First-principles data

With optB88-vdW, we obtain for IrAgCd4Ga2 in R3m a formation energy per atom of 0.00 eV per atom. Calculations on Zn2Sn2GeO8 in C2/m with TPSS yield a formation energy per atom of -1.61 eV per atom. With revTPSS, we obtain for hexagonal TiC in P6$_3$/mmc a formation energy per atom of -0.68 eV per atom. Experimentally, TiC (Fm-3m) has a formation enthalpy of -186 kJ/mol (give or take 0.093, at 298 K). With PBE+U, we obtain for Eu2In2O2S3 in C2/m a formation energy per atom of -1.90 eV per atom. With PBEsol, we obtain for Ca2LaTaO6 in Pmm2 a formation energy per atom of -2.97 eV per atom. With PBEsol, we obtain for corundum-type Ti$_2$O$_3$ a formation energy per atom of -3.03 eV per atom. When Ti2O3 (R-3c) is measured, the formation enthalpy is -1521 kJ/mol, or -3.153 eV/atom (298 K, Kubaschewski thermochemical tables). With PBEsol, we obtain for trigonal Hf$_3$Ta$_3$Al$_6$C$_{10}$ in P$\bar{3}$m1 a formation energy per atom of -0.46 eV per atom. Calculations on HoMn6Sn6 in P6/mmm with PBE yield a formation energy per atom of -0.12 eV per atom. With PBEsol, we obtain for Mg3ZnS4 in Cmmm a formation energy per atom of -1.25 eV per atom. With r2SCAN, we obtain for W2TaGeSi5 in Cm (remark: doubtful: it includes the strain energy of another functional's geometry) a formation energy per atom of -0.25 eV per atom. With PBE+U, we obtain for monoclinic K$_2$CoTe$_2$O$_6$ in C2/m a formation energy per atom of -1.65 eV per atom. With PET-OMat-S (machine-learned potential), we obtain for orthorhombic Ti$_3$Mn$_3$InAs in Amm2 a formation energy per atom of -0.13 eV per atom. With r2SCAN, we obtain for Ti3VWC5 in R3m a formation energy per atom of -0.76 eV per atom. Calculations on rhombohedral CoCu$_2$Al in R$\bar{3}$m with PBE yield a formation energy per atom of 0.05 eV per atom. With PBE+D3(BJ), we obtain for AuMg3 in P63/mmc a formation energy per atom of -0.39 eV per atom. Calculations on orthorhombic K$_2$BiNbO$_6$ in Pmm2 with revTPSS (remark: doubtful: it includes the strain energy of another functional's geometry) yield a formation energy per atom of -1.79 eV per atom. Calculations on orthorhombic SnGe$_2$O$_6$ in C222 with PBE (remark: doubtful: it includes the strain energy of another functional's geometry) yield a formation energy per atom of -1.39 eV per atom. With LDA, we obtain for orthorhombic Sc$_3$NiC$_4$ in Immm a formation energy per atom of -0.57 eV per atom. With vdW-DF-cx, we obtain for cubic GaS in Fm$\bar{3}$m a formation energy per atom of -0.53 eV per atom. Experiment gives GaS (P63/mmc) a formation enthalpy of -46.4 kcal/mol (298 K, combustion calorimetry). With PET-MAD-S 1.6 (machine-learned potential), we obtain for monoclinic Ag$_5$CuSb$_2$ in Pm a formation energy per atom of 0.10 eV per atom. Calculations on orthorhombic SbB$_5$P$_6$ in Amm2 with LDA (remark: doubtful: it includes the strain energy of another functional's geometry) yield a formation energy per atom of 0.45 eV per atom. Calculations on orthorhombic SnSiO$_4$ in Cmmm with r2SCAN+rVV10 (remark: doubtful: it includes the strain energy of another functional's geometry) yield a formation energy per atom of -2.35 eV per atom. Calculations on cubic PbCaFeNbO$_6$ in F$\bar{4}$3m with r2SCAN (remark: doubtful: it includes the strain energy of another functional's geometry) yield a formation energy per atom of -2.21 eV per atom. Calculations on HfGeO4 in Cmmm with PBE yield a formation energy per atom of -2.49 eV per atom.